Calculated properties

PBEsol predicts that W4GeSi7 (Amm2) has an enthalpy of formation of -0.39 eV/atom. GFN1-xTB (tight binding) gives a sheet of carbon (uniaxial ε = -3% along the shortest lattice translation) a strain energy of 26.78 meV per atom and a 2D uniaxial stress σ (positive in tension) of -11.13 N/m. PBE predicts that In2O3 (Pbcn) (+1.5% biaxial strain in the (001) plane) has an average volume per atom of 13.1 Å³ per atom. As measured, unstrained In2O3 (R-3c) has a volume of 12.61 Å³/atom (diffraction). PBEsol predicts that N$_{5}$Nb$_{2}$Ta$_{2}$Ti (#12) has an a of 9.765 Å, a unit cell dimension b of 4.317 Å, a lattice constant c of 6.873 Å, a density of 10.73 g/cm^3, a nearest-neighbor distance averaged over all atoms of 2.126 Å and a β (conventional cell) of 134.7 degrees. LDA predicts that ordered InSe$_{0.5}$S$_{0.5}$ (#187) (remark: doubtful: it includes the strain energy of another functional's geometry) has an enthalpy of formation of -0.52 eV/atom. PET-OMAD-S+D3(BJ) (machine-learned potential) gives 1T-hafnium disulphide (strained +2.25% in shear between [1-100] and [11-20]) a strain energy of 1.819 meV per atom and a shearing stress of 1.292 GPa. PBEsol predicts that gallium orthovanadate (#113) has a computed energy gap of 0.62 eV. PW91 gives Ga$_{3}$LuO$_{6}$ (#8) (+2.4% biaxial strain parallel to (010)) a computed energy gap of 1.90 eV. vdW-DF predicts that In$_{5}$Sn$_{7}$ (#107) has an average volume per atom of 34.8 Å³ per atom. HSE06 predicts that Bi$_{2}$Ge$_{2}$Te$_{5}$ (#8) has a computed energy gap of 0.39 eV. PBEsol predicts that Br$_{2}$CuFV (#10) (external pressure of 5 GPa) has an average volume per atom of 17.9 Å³ per atom. rigid-ion Morse (force field) gives cubic barium tin oxide (uniaxial strain ∥ [001]: -1.5%) a strain energy of 2.234 meV per atom and a stress along the uniaxial loading direction (positive for tension) of -3.463 GPa.